GGA-PBE predicts that the zinc silicon nitride(11-20) surface (R3m, #160) (slab thickness = 9.2 Å) has an ionisation energy of 5.41 eV. LDA gives the ordered In₀.₅Al₀.₅As(11-20) surface (P3m1, #156) (slab thickness = 8.3 Å) an ionisation energy of 5.37 eV. PBE0@PBE predicts that an isolated sheet of CdI2-type hafnium diselenide (number of layers: 1) has an ionisation energy of 6.29 eV. rVV10 predicts that a sheet of ThTe2I2 (C2/m) (2 layers) has an ionisation energy of 5.53 eV. GGA-PBEsol predicts that the ordered Cd₀.₇₅Zn₀.₂₅Te(010) surface (Cm, #8) (slab thickness = 6.8 Å) has an ionisation energy of 5.46 eV. GGA-PBE gives the 4H-silicon carbide(10-10) surface (H-terminated 10.7 Å slab) an ionisation energy of 5.01 eV. PBE0@PBE gives an isolated sheet of ordered WS₁.₅Se₀.₅ (C2/m, #12) (layer count 2) an ionisation energy of 6.07 eV. LDA predicts that the (11-20) surface of Ga2Al3As5 (R3m) (6.1 Å film) has an ionisation energy of 5.29 eV. PBE+D3(BJ) predicts that an isolated sheet of ordered Sb₂Se₁.₅Te₁.₅ (Pm, #6) (number of layers: 1) (remark: doubtful) has an ionisation energy of 4.68 eV. HSE06 predicts that a (001)-oriented slab of ordered Hf₀.₅Ti₀.₅O₂ (ca. 7 Å thick, in the ordered crystal's own setting) has an ionisation energy of 8.23 eV. GGA-PBEsol predicts that the wurtzite cadmium selenide(10-10) surface (P6₃mc, #186) (slab thickness = 3.7 Å) has an ionisation energy of 5.59 eV. Measurements on CdSe (P63mc) find an ionisation energy of 6.62 eV (photoemission). HSE06@PBE predicts that the bismuth(III) selenide(100) surface (Pnma, #62) (slab thickness = 17.5 Å) has an ionisation energy of 5.60 eV. GGA-PBEsol gives an isolated sheet of ordered Sn₀.₂₅Ge₀.₇₅S₀.₅Se₁.₅ (remark: doubtful) an ionisation energy of 5.67 eV. PBE+D3(BJ) gives the ordered AlP₀.₅As₀.₅(11-20) surface (R3m, #160) (slab thickness = 6.0 Å) an ionisation energy of 5.44 eV. PBEsol+D3(BJ) predicts that a sheet of AsSbI6 (R3) (2 layers) has an ionisation energy of 5.74 eV. PBE+D3(BJ) predicts that a sheet of In6Te2Se3S (Cm) (1 layer) has an ionisation energy of 5.79 eV. r²SCAN gives the ordered Ge₀.₇₅Si₀.₂₅(11-20) surface (R3m, #160) (H-terminated 9.9 Å slab) an ionisation energy of 4.54 eV. optB88-vdW gives the Al2 Ga1 P3(010) surface (Cc, #9) (slab thickness = 11.7 Å) an ionisation energy of 5.59 eV. HSEsol predicts that an isolated sheet of ordered BiSbS₁.₅Te₁.₅ has an ionisation energy of 5.81 eV. GGA-PBEsol gives the ordered Ga₀.₆Al₀.₄P(11-20) surface (R3m, #160) (slab thickness = 5.8 Å) an ionisation energy of 5.57 eV. HSE06@PBE gives the phenacite-type germanium nitride(0001) surface (slab thickness = 7.8 Å) an ionisation energy of 6.78 eV. HSE06 predicts that an isolated sheet of Hf1 S1 Se1 has an ionisation energy of 6.36 eV. optB86b-vdW gives the Ba1 C1 Cl1 N1 S1(010) surface (P2₁/m, #11) (slab thickness = 11.4 Å) an ionisation energy of 5.70 eV. HSE06@PBE gives an isolated sheet of ordered MoS₁.₅Te₀.₅ (Cm, #8) (number of layers: 1) an ionisation energy of 5.57 eV. HSE06 predicts that a (010)-oriented slab of As1 Cd1 (~8 Å thick) has an ionisation energy of 4.93 eV. AM05 gives the Si2 Sn1(101) surface (I4₁/amd, #141) (H-terminated 4.0 Å slab) an ionisation energy of 4.57 eV. HSE06@PBE gives the ordered Mg₀.₅Zn₀.₅O(11-20) surface (P3m1, #156) (slab thickness = 6.6 Å) an ionisation energy of 7.30 eV. GGA-PBE predicts that the ordered Si₀.₅Ge₀.₅(11-20) surface (P-3m1, #164) (H-terminated 9.9 Å slab) has an ionisation energy of 4.59 eV. HSE06 predicts that an isolated sheet of Bi1 In1 Sb1 Sc1 Te6 (remark: doubtful) has an ionisation energy of 5.38 eV. r2SCAN+D3(BJ)-ATM predicts that the ordered ScTa₀.₅Nb₀.₅O₄(010) surface (Cmmm, #65) (slab thickness = 6.9 Å) has an ionisation energy of 7.34 eV. GGA-PBEsol predicts that the F2 N2 Si1 Zr1(010) surface (Fdd2, #43) (slab thickness = 7.4 Å) has an ionisation energy of 5.94 eV. rVV10 predicts that an isolated sheet of S1 Se1 Zr1 (Cm, #8) (layer count 2) has an ionisation energy of 6.08 eV.